HSE06@PBE predicts that t-ZrO$_{2}$ (-3% uniaxial strain along [001]) has a calculated band gap of 5.7 eV. In the lab, unstrained ZrO2 (tetragonal, P42/nmc) shows a band gap of 5.8 eV.

GGA-PBEsol predicts that Pb2CuWS6 (I4/m) has a crystal density of 7.069 g/cc, a mean distance to the closest neighbouring atom of 2.455 Å, an a of 6.121 Å, a c of 10.71 Å and a first-shell ⟨d⟩ at the S site of 2.328 Å.

PBEsol0 gives K$_{2}$CuAs (Cmcm, no. 63) (at 3 GPa) a calculated minimum direct band gap of 2.674 eV.

EAM (force field) gives L10 AuCu (P4/mmm, no. 123) a wavenumber of the lowest-lying optical phonon at the Brillouin zone centre (negative if imaginary) of 138.5 1/cm.

DFT-LDA predicts that ZrGe$_{2}$SiO$_{8}$ (C2/m, no. 12) has an atomic volume of 9 Å^3/atom.

GGA-PBEsol gives La2ScAlO6 (P4/mmm) a calculated band gap of 2.9 eV.

PBE+D3(BJ) predicts that NbCl$_{4}$ (C2/m, no. 12) (at 1 GPa) (remark: doubtful) has a ΔV/V of -5.205 %.

PET-MAD-S 1.6 (machine-learned potential) predicts that GeIn$_{2}$Te$_{4}$ (R-3m, no. 166) (remark: without LO-TO splitting) has a maximum zone-center phonon frequency (no LO-TO splitting) of 158 1/cm.

GGA-PBE predicts that CaMnF$_{4}$ (I4/mcm, no. 140) (-1.2% biaxial strain in the (001) plane) has an atomic volume of 13 Å^3/atom.

GGA-PBEsol predicts that Ta$_{3}$Nb$_{3}$C$_{2}$P$_{4}$ (P-3m1, no. 164) (on the lattice of Ta3Nb3C2As4) has a DOS within ~0.4 eV of E$_{F}$ of 0.747 states/eV per atom.

GGA-PBE predicts that θ-Al$_{2}$O$_{3}$ (+2% biaxial strain in the (001) plane) has an average electron effective mass of 0.36 mₑ.

PET-MAD-S 1.6 (machine-learned potential) predicts that In$_{4}$AlGa$_{3}$N$_{7}$As (Pm, no. 6) has an atomic volume of 14 Å^3/atom.

PET-MAD-S 1.6 (machine-learned potential) gives gamma-TiCu (P4/nmm) (at 5 GPa) an atomic volume of 14 Å^3/atom. Measurements on TiCu (P4/nmm) at ambient pressure find a volume of 14.22 Å³/atom (diffraction).

MACE-MPA-0 (machine-learned potential) gives Pt2GeSi (Pmc21) a formation energy of -0.6 eV/atom.

DFT-LDA gives defect chalcopyrite ZnGa$_{2}$Se$_{4}$ (I-4, no. 82) an average electron effective mass of 0.12 mₑ.

GGA-PBE gives monteponite (CdO) (remark: without LO-TO splitting) a maximum zone-center phonon frequency (no LO-TO splitting) of 235 1/cm. In the lab, CdO (Fm-3m) shows a highest zone-centre phonon of 262 cm⁻¹ (rocksalt, infrared measurements).